crystal & symmetry & system & lab value & functional & remark & result \\
\hline
Bi2S3 & P21/m & - & Bi2S3 (Pnma): volume = 25.36 Å³/atom (diffraction); Bi2S3 (orthorhombic, Pnma): formation enthalpy = -143.1 kJ/mol (298 K) & a learned potential, on a structure that the potential relaxed and DFT didn't & - & mean atomic volume of the structure optimised with a machine-learned potential and not with DFT 25.44 Å3/atom; ΔE$_{f}$ with both energy and relaxation from an ML potential instead of DFT -0.268 eV atom⁻¹; MLIP energy above competing phases (MLIP-relaxed structure, no DFT relaxation) 41 meV atom⁻¹ \\
tetragonal CaLuON & P4/mmm & - & - & HSE06 hybrid DFT & - & computed E$_{g}$ 1.79 eV \\
trigonal ZnGeTeO$_{6}$ & P312 & - & - & DFT (PBE) & - & calculated density 5.90 g/cc; decomposition energy ΔE$_{d}$ (compound minus competing phases) -1 meV atom⁻¹; cohesive energy of the solid 4.12 eV atom⁻¹ \\
La7Pd3 & P63mc & - & - & r2SCAN meta-GGA & - & E$_{f}$ -0.53 eV atom⁻¹ \\
Hg2As3Br & C2/c & - & - & r2SCAN+rVV10 & - & ε(0) 19.4 \\
tetragonal Cu$_{4}$TiS$_{4}$ & I$\bar{4}$2m & - & - & r2SCAN+rVV10 & - & total magnetic moment per atom 0.00 Bohr magnetons per atom \\
triclinic NaSi$_{2}$BO$_{6}$ & P1 & - & - & r2SCAN meta-GGA & without LO-TO splitting & highest Γ-point phonon frequency 1183 1/cm \\
monoclinic LiMn$_{2}$O$_{3}$(OH)$_{3}$ & Cm & - & - & r2SCAN+rVV10 & - & E$_{f}$ -1.75 eV atom⁻¹ \\
Nowotny–Juza LiZnN & - & - & volume = 9.67 Å³/atom (diffraction) & HSE06 hybrid DFT & - & atomic volume 9.6 Å3/atom \\
hexagonal CsLaHg$_{4}$ & P6/mmm & - & - & phonons alone in r2SCAN, at 300 K & - & r2SCAN electron mean free path at room temperature 4.1 nm \\
monoclinic Li$_{5}$PtN$_{2}$ & P2/m & - & - & r2SCAN meta-GGA & - & computed E$_{g}$ 0.00 eV \\
monoclinic NaAlF$_{4}$ & C2 & - & - & DFT (PBEsol) & - & ε(0) 5.2 \\
rhombohedral double perovskite Ba$_{2}$BiTaO$_{6}$ & - & - & - & r2SCAN meta-GGA & - & Fröhlich electron–LO-phonon coupling constant α for the conduction band 2.06; binding energy of the large electron polaron 142.3 meV; high-frequency relative permittivity used in polaron modelling 5.14; average LO phonon energy 67 meV \\
rocksalt MgS & - & - & - & r2SCAN+rVV10, averaged at 300 K & - & average hole effective mass 1.00 m_e \\
perovskite MgCoH$_{3}$ & - & - & - & DFT (PBEsol) & - & atomic volume 7.0 Å3/atom \\
tetragonal Na$_{2}$Li$_{2}$MgTl$_{5}$ & P4/mbm & - & - & r2SCAN meta-GGA & - & E$_{f}$ -0.13 eV atom⁻¹ \\
Cs2Rb3AgSb2 & R-3m & element: Rb & - & PBEsol, harmonic & - & softest optical mode frequency at q = 0 in GGA-PBEsol (negative if unstable) 33 1/cm; GGA-PBEsol frequency of the top Gamma-point phonon excluding the LO shift 182 1/cm; lowest phonon frequency at cell-doubling q-points (PBEsol, negative if imaginary) 13 1/cm; PBEsol frequency of the most unstable phonon mode (negative, or 0 if no mode is unstable) 0 1/cm; maximum phonon frequency (PBEsol) 190 1/cm; PBEsol mean phonon frequency ⟨ω⟩ 64 1/cm \\
orthorhombic ordered Rb$_{0.5}$Na$_{0.5}$MgF$_{3}$ & Pmc2$_{1}$ & - & - & r2SCAN meta-GGA & - & total magnetic moment per atom 0.00 Bohr magnetons per atom \\
hexagonal NaSnN & P6$_{3}$mc & - & - & HSE06 hybrid DFT & - & computed E$_{g}$ 1.70 eV \\
Mg2NiH4 & P-421c & - & - & r2SCAN meta-GGA & - & total magnetic moment per atom 0.00 Bohr magnetons per atom \\
monoclinic LiZr$_{2}$N$_{3}$ & C2/m & gap: HSE06, wavelength: 589, thickness: 500 & - & PBE with spin-orbit coupling, by independent particles and with the shift to HSE06's gap & - & IPA optical dielectric constant including spin-orbit interaction 9.13 \\
monoclinic RhTeCl & C2/m & - & band gap = 0.7 eV (295 K, transmission EELS excitation onset) & HSE06 hybrid DFT & - & computed minimum vertical gap between the valence and conduction bands 1.73 eV \\
monoclinic ordered BiI$_{2.5}$Cl$_{0.5}$ & Cm & - & - & r2SCAN meta-GGA & - & r2SCAN-calculated ε$_{inf}$ 6.12 \\
rhombohedral La$_{2}$N & R$\bar{3}$m & - & - & linear response in PBEsol & - & electron-phonon coupling parameter λ$_{el}$-ph 0.53 \\